Calculated properties

Cd2O8SSe [Amm2, No. 38] by DFT (PBEsol) => density 4.686 g/cc, ⟨dNN⟩ 1.684 Å, cell parameter a 7.178 Å, b 5.493 Å, unit cell dimension c 8.337 Å, avg. NN distance at the Cd site (6 neighbors) 2.292 Å
Ga6NaSr [P4/mmm, No. 123] by MACE-MPA-0 (machine-learned potential) => lowest zone-center optical phonon frequency (negative if imaginary) -62.23 1/cm
Al3As2P [P3m1, No. 156], (0001) in-plane biaxial strain of +1.5% by WC => strain energy Es 5.048 meV per atom, average in-plane normal stress (+ tensile, − compressive) 2.399 GPa
10H-SZn by PBE+D3(BJ) (remark: doubtful: it includes the strain energy of another functional's geometry) => ΔHf -0.9 eV per atom [experiment: SZn (phase not stated): formation enthalpy = -205.98 kJ/mol (298.15 K)]
As2GaIn2Sb [P-3m1, No. 164] by DFT (PBE) => density of states within about 0.2 eV of the Fermi energy 0.502 states/eV per atom, polycrystalline shear modulus in the Voigt-Reuss-Hill approximation 18.76 GPa, Young's modulus (Voigt–Reuss–Hill average) 50.71 GPa, C11 79.94 GPa, C12 45.02 GPa, C13 46.17 GPa
AgAuO [Cmme, No. 67] by r2SCAN+D4 => effective mass of electrons 0.49 m_e
Pb2SnSe2Te [Imm2] by DFT (PBEsol) => ΔHf -0.4 eV per atom
Pb4SSe3 [Pmm2] by rev-vdW-DF2 => density 8.027 g/cc, ⟨dNN⟩ 3.020 Å, b 12.23 Å, unit cell dimension c 4.311 Å, avg. NN distance at the Pb site (3 neighbors) 3.029 Å
Au2BiS3 [P21/c] by r2SCANh => calculated lowest direct bandgap 1.373 eV
MnO2Zn [P3m1, No. 156], uniaxially strained by +1.6% along [1-100] by DFT (PBEsol) (remark: not the ground state) => cell volume per atom 13 Å³ per atom
defect chalcopyrite CdGa2Se4 [I-4], -1% biaxial strain in the (001) plane by DFT (PBEsol) => direction-averaged hole mass mh (harmonic mean) 0.263 m_e, strain energy Es 0.781 meV per atom, average in-plane normal stress (+ tensile, − compressive) -0.431 GPa
cubic perovskite KNbO3, in the unit cell of AgNbO3 by DFT (LDA) (remark: without LO-TO splitting) => highest optical phonon frequency at Γ 563 1/cm [experiment: unstrained KNbO3 (cubic, Pm-3m): highest zone-centre phonon = 826 cm⁻¹ (710 K, LO3 mode, IR reflectance)]
Al2NiTa [I-4m2, No. 119] by DFT (PBE) => density of states within about 0.2 eV of the Fermi energy 0.783 states/eV per atom, mean Fermi speed 3.230 10⁵ m/s
MnFeAs [P-62m] by DFT (PBEsol) => total magnetic moment per atom 1.5 μB/atom
ZrGeSiO6 [P2] by DFT (PBEsol) (remark: doubtful) => direction-averaged hole mass mh (harmonic mean) 2.600 m_e
Cd2HgSeTe2 [P3m1, No. 156] by SevenNet-l3i5 (machine-learned potential) => bulk modulus B0 36 GPa
ordered W0.75Mo0.25Se2 [Imm2, No. 44] by PET-MAD-S 1.6+D3(BJ) (machine-learned potential) => cell volume per atom 21 Å³ per atom
KLaZr2O6 [Pmm2] by DFT (r2SCAN) (remark: doubtful: it includes the strain energy of another functional's geometry) => ΔHf -3.5 eV per atom
WAsI [Pm] by vdW-DF-C09 => density of states within about 0.4 eV of the Fermi energy 0.509 states/eV per atom
CrF6Rb3 [Fm-3m, No. 225] by PBE+U => cell volume per atom 20 Å³ per atom
GaP2Y [P3m1, No. 156] by DFT (PBE) (remark: doubtful) => mean clamped-ion dielectric constant 10.71
ordered GaTe0.5Se0.5 [P3m1, No. 156] by rev-vdW-DF2 => cell volume per atom 28 Å³ per atom
Co2InZr2 [P4/mbm, No. 127], uniaxially strained by -1.5% along [100] by DFT (PBEsol) => strain energy Es 1.460 meV per atom, uniaxial stress σ (positive in tension) -2.017 GPa
wurtzite AsIn, (0001) in-plane biaxial strain of -3% by DFT (LDA) (remark: without LO-TO splitting) => highest optical phonon frequency at Γ 229 1/cm [experiment: AsIn (P63mc): highest zone-centre phonon = 217.2 cm⁻¹ (nanostructure, 78 K, Raman scattering)]
ordered InP0.5Sb0.5 [R3m, No. 160] by DFT (r2SCAN) => cell parameter a 4.402 Å, unit cell dimension c 21.68 Å, density 5.237 g/cc, ⟨dNN⟩ 2.632 Å
ordered Hf0.5Zr0.5O2 [Pmmn, No. 59], uniaxially strained by +1.6% along [100] by DFT (PBEsol) => cell parameter a 3.626 Å, b 3.536 Å, unit cell dimension c 10.30 Å, density 8.395 g/cc, ⟨dNN⟩ 2.067 Å, shortest bond length from Zr to its first coordination sphere 2.064 Å
ilmenite-type O3SnZn [R-3, No. 148], +1.5% (0001) biaxial strain, out-of-plane dimension fixed by HSE06@PBE => calculated Eg 3.0 eV [experiment: unstrained O3SnZn (R-3): optical gap = 3.7 eV (at an unstated temperature, by optical absorption)]
TiTaAl4 [Imma] by SevenNet-0 (machine-learned potential) => ΔHf -0.4 eV per atom
SSeZr [R3m, No. 160] by DFT (PBE) => cell volume per atom 25 Å³ per atom
Bi4SeTe2 [R-3m, No. 166], under uniaxial strain of +1.6% in the [1-100] direction, other dimensions fixed by PET-OMAD-S+D3(BJ) (machine-learned potential) => strain energy Es 1.632 meV per atom, uniaxial stress σ (positive in tension) 1.057 GPa
O13Ti8 [R-3, No. 148] by vdW-DF2 => ΔHf -3.3 eV per atom
Al3C5Zr3 [P63/mmc, No. 194], (10-10) in-plane biaxial strain of -4.5% by DFT (r2SCAN) => cell volume per atom 11 Å³ per atom